{"formula": "trigonal Cu₇Si₂", "sg": "P-3m1", "case": "at 6 GPa", "xc": "DFT (PBEsol)", "atomic volume [Å³/atom]": 11.3}
{"formula": "trigonal NaLiCuF₆", "sg": "P-31c", "xc": "OFR2", "atomic volume [Å³/atom]": 11.6}
{"formula": "trigonal InGa₅P₂Sb₄", "sg": "P3m1", "case": "at 3 GPa", "xc": "DFT (r2SCAN)", "atomic volume [Å³/atom]": 25.6}
{"formula": "Ti4Mo3", "sg": "C2/m", "case": "-3% biaxial strain in the (100) plane", "xc": "SevenNet-l3i5 (machine-learned potential)", "atomic volume [Å³/atom]": 15.7}
{"formula": "monoclinic In₂AlSb₃", "sg": "Cm", "xc": "SevenNet-0 (machine-learned potential)", "atomic volume [Å³/atom]": 34.4}
{"formula": "tetragonal CaCuTe₂", "sg": "P4/mmm", "xc": "DFT (r2SCAN)", "atomic volume [Å³/atom]": 27.4}
{"formula": "tetragonal Ga₃NBi₂", "sg": "P4/mmm", "xc": "DFT (PBEsol)", "atomic volume [Å³/atom]": 20.1}
{"formula": "cubic La₂MnAlSe₆", "sg": "Fm-3m", "xc": "DFT (PBEsol)", "atomic volume [Å³/atom]": 22.9}
{"formula": "orthorhombic CoAgCuAl", "sg": "Pmmm", "xc": "EAM (force field)", "remark": "doubtful: it relaxed to a cell whose proportions differ from the given one's by over 8%", "atomic volume [Å³/atom]": 14.4}
{"formula": "orthorhombic Cu₂CdSiSe₄", "sg": "Ama2", "xc": "DFT (PBEsol)", "atomic volume [Å³/atom]": 22.3}
{"formula": "In4Al2N3As3", "sg": "P3m1", "xc": "DFT (r2SCAN)", "atomic volume [Å³/atom]": 19.7}
{"formula": "hcp cobalt", "xc": "DFT (r2SCAN)", "atomic volume [Å³/atom]": 10.6, "measured": "volume 11.07 Å³/atom (diffraction)"}
{"formula": "cubic barium metaplumbate", "sg": "Pm-3m", "xc": "vdW-DF-C09", "atomic volume [Å³/atom]": 16.0, "measured": "BaPbO3 (C2/m): volume 15.47 Å³/atom (diffraction)"}
{"formula": "C12H10N2Te2", "sg": "P1", "case": "at 3 GPa", "xc": "r²SCAN+D3(BJ)", "atomic volume [Å³/atom]": 10.1}
{"formula": "Sc2FeCo3", "sg": "R-3m", "case": "+1.6% biaxial strain in the (0001) plane", "xc": "DFT (LDA)", "remark": "doubtful", "atomic volume [Å³/atom]": 12.7}
{"formula": "Ga6BN2As5", "sg": "Cm", "xc": "PET-OMat-S (machine-learned potential)", "atomic volume [Å³/atom]": 18.5}